DFT (r2SCAN) run on LiPtZn2 in No. 225 finished: magnetization M = 0.00 Bohr magnetons per atom
DFT (PBE) run on RbLiS in No. 129 finished: volume per atom = 24.1 Å³ per atom; vs experimental value: volume = 23.67 Å³/atom (diffraction)
HSEsol run on cubic CsK2Sb finished: magnetization M = 0.00 Bohr magnetons per atom
DFT (r2SCAN) run on ScMnGa in No. 189 finished: mass density = 5.26 g/cc, cohesive energy = 3.86 eV per atom, DOS at the Fermi level = 0.515 per eV per atom
DFT (r2SCAN) run on Pt4AgHg3 in No. 139 finished: mass density = 17.98 g/cc, ΔE vs. competing phases = 68 meV per atom, cohesive energy = 3.40 eV per atom, DOS at the Fermi level = 0.33 per eV per atom
DFT (r2SCAN) run on Ca7N10 in No. 12 finished: magnetization M = 0.00 Bohr magnetons per atom
DFT (r2SCAN) run on Si2As2Te in No. 9 finished: mass density = 4.42 g/cc, ΔE vs. competing phases = 82 meV per atom, cohesive energy = 3.50 eV per atom
r2SCAN linear response, Monte Carlo run on Ni2ScRuO6 in No. 146, transition: Curie finished: Curie temperature from linear response = 467 K
DFT (r2SCAN) run on CaU2TeO10 in P1 finished: formation energy from the elements = -2.68 eV per atom
DFT (r2SCAN) run on TlVMo3S8 in No. 166 finished: magnetization M = 0.00 Bohr magnetons per atom
DFT (r2SCAN) run on Rb2KFe2S4 in No. 63 finished: formation energy from the elements = -1.08 eV per atom
DFT (PBE) run on LaB3O6 in No. 4 finished: volume per atom = 9.1 Å³ per atom; vs experimental value: LaB3O6 (C2/c): volume = 10.53 Å³/atom (diffraction)
DFT (r2SCAN) run on SrAg2Ge2 in No. 139 finished: volume per atom = 21.5 Å³ per atom; vs experimental value: volume = 21.49 Å³/atom (diffraction)
PBEsol+DMFT at 600 K with a fixed double counting run on Mn3Al4Si2 in No. 139, double counting: fixed, kelvin: 600 finished: magnetic-ion contribution to the states at the poorer edge of the DMFT gap (0 if there is no gap or a wide band sets it) = 0.0 %, mean persistent Mn moment (DMFT) = 0.5 μB
r2SCAN+U run on Li2BeCo2F8 in No. 24 finished: maximum on-site magnetic moment = 2.63 μB, saturation magnetization = 0.47 T, energy by which FM order is favored over the best competing order = 1 meV per magnetic atom
r2SCAN+rVV10 run on Cs4BiH in No. 36 finished: volume per atom = 45.4 Å³ per atom
DFT (r2SCAN) run on Sr4SnI4 in No. 12 finished: magnetization M = 0.00 Bohr magnetons per atom
DFT (r2SCAN) run on Au3Ti4N3 in No. 166 finished: mass density = 10.81 g/cc, ΔE vs. competing phases = 22 meV per atom, cohesive energy = 5.63 eV per atom, DOS at the Fermi level = 0.42 per eV per atom
PBE force theorem run on NiFeO(PO4) in C2/c, transition: Néel finished: Weiss constant θ from force-theorem Jij = -757 K, energy width of the spin-wave dispersion within the force-theorem approach = 133 meV, magnon velocity from the magnetic force theorem = 60.0 km/s
r2SCAN+rVV10 run on Rb2NiP2 in No. 63 finished: formation energy from the elements = -0.56 eV per atom
r2SCAN+U run on Co2WCl7 in P2/c finished: mass density = 3.29 g/cc, ΔE vs. competing phases = 18 meV per atom
DFT (PBE) run on CdFe2SiO6 in No. 2 finished: magnetization M = 0.00 Bohr magnetons per atom
DFT (r2SCAN) run on SrMnCrO4 in No. 11 finished: theoretical band gap Eg = 1.31 eV
DFT (r2SCAN) run on RbCoMnS3 in No. 20 finished: volume per atom = 24.2 Å³ per atom
DFT (r2SCAN) run on CeRhSi2 in No. 63 finished: volume per atom = 18.5 Å³ per atom
PBE linear response run on AgMnTe2 in No. 122, transition: Curie finished: Curie-Weiss temperature from linear response = 457 K, spin-wave bandwidth (linear response) = 83 meV
DFT (r2SCAN) run on Ca3Al4B12 in I4/mmm finished: theoretical band gap Eg = 0.00 eV
DFT (PBE) run on PbGeTeS in No. 11 finished: mass density = 6.57 g/cc, ΔE vs. competing phases = 39 meV per atom, cohesive energy = 3.34 eV per atom
r2SCAN+rVV10 run on Eu2InAlS5 in No. 8 finished: volume per atom = 24.3 Å³ per atom
DFT (r2SCAN) run on Ti4H5 in No. 166 finished: formation energy from the elements = -0.42 eV per atom
r2SCAN+U run on RhO(OH) in Pmn21 finished: formation energy from the elements = -1.09 eV per atom
DFT (r2SCAN) run on Sr2Ru3PdAs4 in No. 21 finished: formation energy from the elements = -0.77 eV per atom